First-principles data

Ti2CoCu in P4/mmm, +6.75% shear strain between [100] and [001] / WC (remark: doubtful) / maximum atom-resolved spin moment 0.434 μ_B
rhombohedral CrCl$_3$ / rVV10 / maximum atom-resolved spin moment 2.637 μ_B [experiment: ordered moment 2.86 μB (single crystal, for Cr, 5.5 K, single-crystal neutron diffraction)]
AgAlMn2O6 in P4/mmm / DFT (PBEsol) / maximum atom-resolved spin moment 2.734 μ_B
Cl3 Cs1 Eu1 in Pnma / PBE+U / maximum atom-resolved spin moment 6.740 μ_B